Experiment gives CoB (Pnma) a volume of 7.86 Å³/atom (diffraction). When cobalt monoboride (CoB) (space group Cmcm, no. 63) is calculated with PET-OMAD-S (machine-learned potential), the V/N is 7.6 Å³ per atom.

We ran DFT (r2SCAN) on Ni6P4Sc (space group P-6m2, no. 187) and found that its V/N is 11.8 Å³ per atom.

When HfSnO4 (space group Cmmm) (-0.5% biaxial strain in the (001) plane) is calculated with DFT (r2SCAN), the V/N is 12.2 Å³ per atom.

In experiments on Ga2Sc (Imma), the volume is 18.06 Å³/atom (diffraction). When Ga2Sc (space group P6/mmm, no. 191) is calculated with DFT-LDA, the V/N is 16.4 Å³ per atom.

When Br2CsFSn (space group P21/m, no. 11) (6 GPa) is calculated with hybrid DFT (HSE06) (remark: without LO-TO splitting), the highest phonon wavenumber at q = 0 (without LO–TO splitting) is 455 cm-1.

We ran WC on Zr2TiZn (space group P4/mmm) and found that its lowest optical-branch frequency at the BZ center (negative for an imaginary mode) is 123.5 cm-1.

When AgBaPd2Sr (space group C2, no. 5) is calculated with DFT (r2SCAN), the theoretical bandgap is 0.00 eV.

We ran DFT (r2SCAN) on CdTi2 (space group P63/mmc, no. 194) and found that its mass density is 6.238 g/cm³, its average nearest-neighbour interatomic distance is 2.774 Å, its unit cell dimension a is 4.715 Å, its lattice parameter c is 5.755 Å and its mean distance between the cadmium site and the 11 closest atoms is 2.945 Å.